| crystal | symmetry | case | functional | remark | result | observed |
|---|---|---|---|---|---|---|
| ZrBaN<sub>2</sub> | R-3m | - | HISS | doubtful | theoretical energy gap 0.79 eV | ZrBaN2 (P4/nmm): band gap 1.97 eV (polycrystal, optical absorption edge) |
| ZnLi<sub>2</sub>Br<sub>2</sub>I<sub>2</sub> | P1 | - | PET-MAD-S 1.6 (machine-learned potential) | without LO-TO splitting | highest Γ-point phonon frequency 334 cm⁻¹ | - |
| Ca8Co | Fm-3m | - | r2SCAN | - | VRH shear modulus G 8.87 GPa; Young's modulus E in the Hill approximation 22.96 GPa; C<sub>11</sub> 24.87 GPa; C<sub>12</sub> 15.40 GPa; C<sub>44</sub> 13.49 GPa; VRH Poisson's ratio 0.294 | - |
| Ga<sub>4</sub>Ag<sub>3</sub>PdBa<sub>2</sub> | P-4m2 | - | MS1 | - | DOS near E<sub>F</sub> (about ±0.2 eV) 0.537 states/eV per atom | - |
| LuGaO3 | Imma | - | PBEsol | - | formation energy per atom -2.72 eV atom⁻¹ | - |
| PbNiLuLi | F-43m | +1% equibiaxial strain in (001) | HSE06 | - | hole effective mass m<sub>h</sub>* harmonically averaged over directions 0.178 mₑ; energy relative to the unstrained structure 1.602 meV atom⁻¹; average of the two in-plane principal stresses (tension taken as positive) 1.454 GPa | - |
| SnMgSe<sub>2</sub> | P4/mmm | - | SevenNet-0 (machine-learned potential) | - | atomic volume 25.0 Å³ per atom | - |
| Al<sub>2</sub>ScSiNO | R-3m | - | MACE-MPA-0 (machine-learned potential) | doubtful: it relaxed to a cell whose proportions differ from the given one's by over 8% | formation energy per atom -1.42 eV atom⁻¹ | - |
| Ti8PdAuZn2 | I4/mmm | - | TM | doubtful: it includes the strain energy of another functional's geometry | formation energy per atom -0.28 eV atom⁻¹ | - |
| hexagonal CdTe | - | -1.6% equibiaxial strain in (10-10) | bond-order (force field) | - | energy relative to the unstrained structure 3.478 meV atom⁻¹; average of the two in-plane principal stresses (tension taken as positive) -1.015 GPa | - |
| Ga2Al3NP4 | R3m | - | r2SCAN | - | formation energy per atom -0.62 eV atom⁻¹ | - |
| Sn<sub>2</sub>InCuO<sub>6</sub> | R3 | - | HSE06 | doubtful: it includes the strain energy of another functional's geometry | formation energy per atom -1.43 eV atom⁻¹ | - |